Simulation summary

cuprite (red copper oxide) by HSE → B (HSE06) 113 GPa, modulus of rigidity from HSE06 11 GPa, E (HSE06) 33 GPa; vs measured: bulk modulus 112 GPa (cuprite, simple cubic, quoted earlier experiment), shear modulus 10.3 GPa (Cu2O type, 293 K, Hill average from single-crystal elastic constants, ultrasonic pulse), Young's modulus 30.12 GPa (cuprite)